NaLuC₂O₆ (C2/c)
functional: r²SCAN
cell volume per atom: 12.1 Å3/atom

Rh₅YAs₂ (Immm)
functional: r²SCAN
cell volume per atom: 16.2 Å3/atom

CuCaGe₂O₆ (C2/c)
functional: r²SCAN
cell volume per atom: 13.2 Å3/atom
measured: CuCaGe2O6 (P21/c): volume = 11.73 Å³/atom (200 K, diffraction)

YPt2Zn3 (Immm)
functional: r²SCAN
cell volume per atom: 17.8 Å3/atom

Pt₂RhRu (Cm)
functional: r²SCAN
cell volume per atom: 14.4 Å3/atom

Dy4GaSbS9 (Aea2)
functional: r²SCAN
cell volume per atom: 21.9 Å3/atom
measured: volume = 21.73 Å³/atom (293 K, diffraction)

RbNaNiP2 (Cmcm)
functional: r²SCAN
cell volume per atom: 22.2 Å3/atom

HgFeS₄C₄N₄ (I4̄)
functional: r²SCAN
cell volume per atom: 20.2 Å3/atom

Mg₅Li₂H₁₂ (C2/m)
functional: r²SCAN
cell volume per atom: 9.1 Å3/atom

Ag2GaCrO4 (P-3m1)
functional: r²SCAN+U
cell volume per atom: 12.0 Å3/atom

In₂IrLi (Fm3̄m)
functional: r²SCAN
cell volume per atom: 17.0 Å3/atom
measured: volume = 16.88 Å³/atom (diffraction)

C₂₀H₂₂CuO₄ (P1̄)
functional: r²SCAN+rVV10
cell volume per atom: 9.0 Å3/atom
measured: volume = 9.38 Å³/atom (200 K, diffraction)

ordered Ba₁.₅Sr₀.₅Ni (C2/m)
functional: r²SCAN+rVV10
cell volume per atom: 41.6 Å3/atom

Y(NH3)(BH4)3 (Cmc21)
functional: r²SCAN+rVV10
cell volume per atom: 8.6 Å3/atom

Au₃Ag₈ (C2/m)
functional: r²SCAN
cell volume per atom: 17.3 Å3/atom

InPd₂La₂ (P4/mbm)
functional: r²SCAN
cell volume per atom: 24.9 Å3/atom

ScGe (Cmcm)
functional: r²SCAN
cell volume per atom: 19.1 Å3/atom

OsBr₆Cl (C2/c)
functional: r²SCAN+rVV10
cell volume per atom: 30.1 Å3/atom

Y4Mg3Zn (P4/mmm)
functional: r²SCAN
cell volume per atom: 26.4 Å3/atom

InBa₄Si (P1̄)
functional: r²SCAN
cell volume per atom: 43.1 Å3/atom

AgNi₉Nb₂ (P4/mmm)
functional: r²SCAN
cell volume per atom: 12.1 Å3/atom

RaGa2As2O7 (R32)
functional: r²SCAN
cell volume per atom: 17.8 Å3/atom

InNi₁₄Ta (P4/mmm)
functional: r²SCAN
cell volume per atom: 11.4 Å3/atom

Ba2PdRhO6 (C2/m)
functional: r²SCAN
cell volume per atom: 13.8 Å3/atom

RbYVCl6 (P-31c)
functional: r²SCAN+U+rVV10
cell volume per atom: 30.5 Å3/atom

NpCeBr₆ (C2/m)
functional: r²SCAN+rVV10
cell volume per atom: 36.4 Å3/atom

V₃O₄F₂ (Pc)
functional: r²SCAN+U
cell volume per atom: 10.6 Å3/atom

Al₂Pd₈Se (P4/mmm)
functional: r²SCAN
cell volume per atom: 15.2 Å3/atom

Au₄Cu₂Pd₃ (C2/m)
functional: r²SCAN
cell volume per atom: 15.4 Å3/atom

AlPd₆Sr₂P (R3̄m)
functional: r²SCAN
cell volume per atom: 20.3 Å3/atom

CrKP₂Se₅S₂ (C2)
functional: r²SCAN+rVV10
cell volume per atom: 26.2 Å3/atom

In₂ZnMgF₆ (Fm3̄m)
functional: r²SCAN
cell volume per atom: 13.7 Å3/atom